At the r²SCAN level, Sb substituting for Ga in wurtzite GaN (space group P63mc) (under +0.75% of biaxial strain in the (0001) plane, 1 in 18) (remark: doubtful: it includes the strain energy of another functional's geometry) shows a substitution energy of 4.74 eV. At the PBE level, the (001) face of rock-salt YN (9.8 Å film) shows a mean distance to the nearest neighbour of 2.351 Å, a distance between the film's outermost nuclei of 7.229 Å and a shortest distance between two atoms of 2.344 Å. At the PBE level, the neutral Al vacancy (site 1 of 2) in rhombohedral ordered Al₁.₅Ga₀.₅O₃ (space group R-3) (40-atom cell, from the pure elements) shows a defect formation energy of 12.09 eV. At the r²SCAN level, O substituting for N in W2AlN (space group P63/mmc) (1 in 8) (remark: doubtful: it includes the strain energy of another functional's geometry) shows a substitution energy of -0.68 eV. According to WC, the (110) face of cubic Li₂AuGa (space group F-43m) (6.5 Å film) (remark: doubtful: it includes the strain energy of another functional's geometry) has a surface energy of 1.02 J/m2. At the PBE level, orthorhombic ordered Mg₀.₆₂₅Zn₀.₃₇₅ (space group Amm2) shows an energy of formation of -0.04 eV/atom. According to r²SCAN, the (110) face of orthorhombic CuIn₄ (space group Ccce) (8.2 Å film) has a work function of 4.01 eV. According to PBE, the neutral Ge vacancy (site 1 of 2) in rhombohedral ordered Cd₀.₅Zn₀.₅GeO₃ (space group R3) (40-atom cell, from the pure elements) has a defect formation energy of 9.59 eV. According to TPSS, Mn2AlB2 MAB phase (space group Cmmm) has a density of states within about 0.4 eV of the Fermi level of 0.499 states/eV per atom, a spin polarisation near the Fermi level of 32.59 % and a largest spin moment on one atom of 0.460 μB. When it is measured, the ordered moment is 0.71 μB (for Mn, at 1.6 K, by neutron diffraction). According to PBEsol, cubic FeRu₃ (space group Pm-3m) has a volume of 12.7 Å³/atom. At the revPBE level, the (10-10) surface of wurtzite CdS (space group P63mc) (14.6 Å film) shows an ionization energy of 5.94 eV. When CdS (P63mc) is measured, the ionisation energy is 7.26 eV (photoemission). According to PBE, the (11-20) surface of SnGe4SeTe4 (space group R3m) (8.4 Å film) has a calculated band gap of 0.63 eV. At the SevenNet-l3i5 (machine-learned potential) level, β-BeO shows a volume of 7.3 Å³/atom. When it is measured, the volume is 6.97 Å³/atom (diffraction). According to PBE, a slab model of the (110) surface of CoAl (about 10 Å thick, with Pt for the outermost Al) has a density of states within about 0.2 eV of the Fermi level of 0.923 states/eV per atom, a spin polarisation near the Fermi level of -45.94 % and a largest spin moment on one atom of 1.423 μB. According to PBEsol, the neutral C vacancy (next to 1 Nb and 5 Ta) in tetragonal ordered Ta₀.₇₅Nb₀.₂₅C (space group I4/mmm) (32-atom cell) has a density of states within about 0.4 eV of the Fermi level of 0.325 states/eV per atom. According to SevenNet-0 (machine-learned potential), a neutral Hf vacancy in HfZrO4 (space group I41/a) (24-atom cell, from the pure elements) has a defect formation energy of 15.78 eV.